First-principles data

compound, symmetry, system, experiment, functional, volume per atom [Å³ per atom]
rhombohedral lead fluorosilicate, "R3, #146", -, -, GGA-PBE, 15.8
CoWCl5, C2/m, -, -, r2SCAN+U+rVV10, 22.9
triclinic Ta3Pb2KO10, "P1, #1", -, -, r²SCAN, 14.8
monoclinic FeMgO2, "C2/m, #12", -, -, r2SCAN+U, 9.8
rhombohedral Ag3Ba3Sb2As, "R32, #155", -, -, r²SCAN, 30.7
monoclinic Pt3Y2Si, "Pc, #7", -, -, r²SCAN, 19.2
CsLu2F7, Cmmm, -, -, r²SCAN, 16.9
tetragonal Pt4NaB4, "I4/m, #87", -, -, GGA-PBE, 13.6
hexagonal SrNaSb, "P-62m, #189", -, -, r2SCAN+rVV10, 31.5
TlGa(SeO4)2, P321, -, -, r²SCAN, 15.5
tetragonal AuYAs2, "P4/nmm, #129", no spin, -, r²SCAN, 20.4
patronite vanadium tetrasulfide, -, -, volume = 20.99 Å³/atom (diffraction), r2SCAN+D4, 21.3
orthorhombic AuCsO2, "Cmcm, #63", -, -, HSE06+D3, 22.9
tetragonal Sn2NaBS6, "I-42d, #122", -, -, r²SCAN, 24.3
triclinic V7O12, "P-1, #2", -, -, r2SCAN+U, 10.1
tetragonal PtNi2Fe, "I-4m2, #119", -, -, GGA-PBE, 12.5
hexagonal RhMgB, "P-62m, #189", -, -, GGA-PBE, 12.1
rhombohedral Gd4LaN5, "R-3m, #166", -, -, r²SCAN, 16.0
Bi2TeSI2, Pmn21, -, -, HSE06+D3, 31.8
rhombohedral Ni7Y2, "R-3m, #166", -, -, r²SCAN, 13.8
cubic Re4LaAs12, "Im-3, #204", -, -, r²SCAN, 19.4
orthorhombic MnKBr3, "Pnma, #62", -, -, r2SCAN+U+rVV10, 28.6
orthorhombic MnNiSb2O8, "Imm2, #44", -, -, r2SCAN+U, 10.7
monoclinic CrBeNaF5, "C2/c, #15", -, -, r2SCAN+U, 12.0